Calculated properties

Crystal & Space group & System & Method & Remark & Result & experiment \\
\hline
body-centered cubic vanadium & - & - & r2SCAN meta-GGA & - & density of states within about 0.4 eV of the Fermi level 1.611 states/eV per atom; Drude plasma energy (mean over directions) 8.201 eV; resistivity times mean free path, ρλ (mean over directions) 3.534 10⁻¹⁶ Ω m² & plasma energy 4.9 eV (295 K, Drude fit) \\
NaLiCdO$_2$ (sodium lithium cadmium oxide) & C2/m & +2.25% biaxial strain in the (001) plane, other dimensions held & HSE06 hybrid DFT & doubtful: two programs disagree under PBEsol & energy relative to the unstrained cell 6.905 meV/atom & - \\
MgBeCd$_4$Se$_2$Te$_4$ & C2 & - & DFT (PBEsol) & - & bulk modulus 46 GPa & - \\
Sn2As2Te5 & P-3m1 & +2% biaxial strain in the (0001) plane & r2SCAN+rVV10 & - & lattice constant a 4.312 Å; lattice constant c 16.86 Å; density 6.272 g/cm³; mean distance to the nearest neighbour 2.998 Å; shortest distance from Te to its first shell of neighbours 2.871 Å; longest distance from Te to its first shell of neighbours 3.147 Å & - \\
SSeTeZn$_{3}$ & Cm, no. 8 & - & DFT (PBEsol) & without LO-TO splitting & highest zone-center phonon 303 cm⁻¹ & - \\
TaNb$_5$N$_6$ (tantalum niobium nitride) & P$\bar{6}$2m & - & r2SCAN meta-GGA & - & volume 10.6 Å³ per atom & - \\
α-ThSi2-type lanthanum digermanide & I4$_1$/amd & - & HSEsol & - & volume 23.2 Å³ per atom & - \\
Rb$_2$NaAgTiSe$_4$ & C222 & - & BEEF-vdW & - & transverse speed of sound in a polycrystal 1.470 km/s; elastic Debye temperature 152.1 K & - \\
Sn$_5$Ge$_2$Pb$_3$ & Imm2 & - & BEEF-vdW & - & density of states within about 0.2 eV of the Fermi level 0.238 states/eV per atom & - \\
NiGaGe (nickel gallium germanide) & P4/nmm & - & MACE-MPA-0 (machine-learned potential) & - & shear modulus (Hill average) 39.30 GPa; Young's modulus (Hill average) 103.7 GPa; elastic constant C11 149.7 GPa; elastic constant C12 48.63 GPa; elastic constant C13 71.27 GPa; elastic constant C33 196.5 GPa & - \\
L12 Ni$_3$Pd & - & - & HSE06 hybrid DFT & - & density of states within about 0.2 eV of the Fermi level 0.339 states/eV per atom; spin polarisation near the Fermi level -15.56 %; largest spin moment on one atom 0.979 μB & - \\
Sc$_4$PSe$_3$ & Pm$\bar{3}$m & +2% biaxial strain in the (111) plane & r2SCAN meta-GGA & without LO-TO splitting & highest zone-center phonon 274 cm⁻¹ & - \\